Task: estimate the r²SCAN result for Li3TlCl6 in R3.
Answer: volume 21.2 Å3/atom

As measured, CsSbSe2 (P21/c) has a volume of 35.65 Å³/atom (diffraction).
Q: What does r²SCAN give for CsSbSe2 in P21/c?
A: The volume is 36.9 Å3/atom.